First-principles data

ωB97X run on monoclinic RbCdIrBr4Cl2 (C2), +2.4% biaxial strain in the (100) plane finished: calculated minimum direct energy gap = 8.389 eV
rev-vdW-DF2 run on BeSe (P-3m1) finished: V/N = 18.4 Å3/atom
MS2 run on rhombohedral Na2ScO6I (R-3) finished: V/N = 11.7 Å3/atom
r²SCAN run on orthorhombic BaCuAs2 (Cmcm) finished: lattice parameter along the a axis = 4.712 Å, b lattice parameter = 17.05 Å, length of lattice vector c = 4.551 Å, density ρ = 6.374 g/cm^3, avg. NN distance rNN = 2.737 Å, shortest Cu–neighbor distance in the first coordination shell = 2.515 Å
rVV10 run on Hf2SnS6 (C2/m) finished: V/N = 23.3 Å3/atom
MS-PBEl run on CuAuSn (I4/mmm), +1.5% biaxial strain in the (001) plane (remark: doubtful) finished: energy relative to the unstrained structure = 2.589 meV per atom
LMBJ run on monoclinic TeO2 (tellurium(IV) oxide) (C2), +3% biaxial strain in the (100) plane, other dimensions held finished: calculated minimum direct energy gap = 4.268 eV; vs experiment: unstrained TeO2 (alpha-TeO2 (paratellurite), P41212): smallest direct gap = 3.79 eV (powder, diffuse reflectance spectroscopy)
PET-OMat-S (machine-learned potential) run on rhombohedral CaC6 (R-3m) finished: V/N = 10.6 Å3/atom